{"formula": "CuMgAlSe3", "sg": "Cm, no. 8", "case": "with the lattice vectors of CuCdAlSe3", "xc": "B3LYP", "theoretical smallest valence-to-conduction band gap at the same k-point [eV]": 2.207}
{"formula": "4H-GeC", "sg": "P6_3mc, no. 186", "case": "uniaxially strained by -1.5% along [0001]", "xc": "RS-DDH", "theoretical smallest valence-to-conduction band gap at the same k-point [eV]": 4.009}
{"formula": "NaCu2VS4", "sg": "P-42m, no. 111", "case": "uniaxially strained by -1.2% along [110]", "xc": "r²SCANh", "theoretical smallest valence-to-conduction band gap at the same k-point [eV]": 1.990}
{"formula": "Bi2OS2", "sg": "P4/nmm, no. 129", "case": "2 GPa", "experimental value": "Bi2OS2 (tetragonal layered, CeOBiS2 type, P4/nmm) at ambient pressure: band gap 0.99 eV (powder, diffuse reflectance)", "xc": "DD-r²SCANH", "theoretical smallest valence-to-conduction band gap at the same k-point [eV]": 1.252}
{"formula": "KMgCuSe2", "sg": "P2/c, no. 13", "case": "with the lattice vectors of KMgCuS2", "xc": "DFT-PBEsol", "theoretical smallest valence-to-conduction band gap at the same k-point [eV]": 1.943}
{"formula": "Sc2Si4O11", "sg": "P-1, no. 2", "case": "uniaxially strained by +0.8% along [100]", "xc": "GW (G0W0 from HSE06)", "theoretical smallest valence-to-conduction band gap at the same k-point [eV]": 7.717}
{"formula": "In2Ga3As4Sb", "sg": "I-4m2", "case": "+1% uniaxial strain along [100]", "xc": "DFT (r2SCAN)", "remark": "doubtful: the gap is so narrow that the bands may be crossed or inverted", "theoretical smallest valence-to-conduction band gap at the same k-point [eV]": 0.039}
{"formula": "Sr2SnH8", "sg": "C2/m, no. 12", "case": "biaxial ε_∥ = +2%, (001) plane", "xc": "WC", "theoretical smallest valence-to-conduction band gap at the same k-point [eV]": 2.346}